First-principles data

- Sn2Ag2La [No. 139]: PBEsol density of states within about 0.2 eV of the Fermi level 0.270 states/eV per atom, elastic constant C11 110.2 GPa, elastic constant C12 54.09 GPa, elastic constant C13 64.82 GPa, elastic constant C33 120.5 GPa, elastic constant C44 -10.92 GPa
- CuBS2 [No. 122]: HSE06 (remark: doubtful: it includes the strain energy of another functional's geometry) formation energy -0.45 eV/atom
- MnPrSi [No. 129]: HSE06 density of states within about 0.2 eV of the Fermi level 0.779 states/eV per atom, spin polarisation near the Fermi level 36.07 %, largest spin moment on one atom 2.490 μB; vs experiment: MnPrSi (Pmmn): ordered moment = 2.86 μB (for Mn, 2 K, neutron powder diffraction)
- Ni5Si [C2/m]: SevenNet-l3i5 (machine-learned potential) volume 10.7 Å³/atom
- PdSrSb [No. 187], [1-100] axis strained uniaxially by +2%: PET-OMAD-S (machine-learned potential) volume 26.3 Å³/atom
- In2PbF4 [I4/mmm]: rVV10 calculated band gap 1.45 eV
- chromium silicon telluride (CrSiTe3) [No. 148], +2.4% [1-100] uniaxial strain, lateral dimensions fixed: rVV10 (remark: without LO-TO splitting) highest zone-center phonon frequency 481 cm-1; vs experiment: CrSiTe3 (R-3): highest zone-centre phonon = 518 cm⁻¹ (at a low temperature, by Raman spectroscopy, on a single crystal)
- MgCsH3 [No. 166]: PBEsol static dielectric constant 8.4
- Cu4Sn2Se3STe2 [P1]: HSE06 mean electron effective mass 0.10 m_e
- Ga5P2As2Sb [R3m]: optB88-vdW (remark: doubtful: it includes the strain energy of another functional's geometry) formation energy -0.28 eV/atom
- MnScAgCl6 [No. 149]: r2SCAN net magnetic moment 0.56 μB/atom
- Zr4CN [Cmmm], +1% biaxial strain in the (010) plane: optB86b-vdW density of states within about 0.2 eV of the Fermi level 0.632 states/eV per atom, energy relative to the unstrained cell 3.369 meV/atom, mean in-plane stress, positive in tension 3.442 GPa
- YHBrI [No. 186]: RS-DDH calculated band gap 4.58 eV
- GaAlSe4 [No. 1]: r2SCAN+D3(BJ) volume 25.8 Å³/atom
- InScN2 [No. 160]: LMBJ mean electron effective mass 0.29 m_e
- Ga3Co2Nb3 [No. 189]: PBEsol bulk modulus 175 GPa